At the PET-OMat-S (machine-learned potential) level, Ni₃Co₃Sb₂ [P4mm, no. 99] shows an atomic volume of 12.7 Å³/atom.

At the PBE level, NaCl-type SrSe shows an atomic volume of 31.3 Å³/atom. As measured, SrSe (Fm-3m) has a volume of 30.23 Å³/atom (diffraction).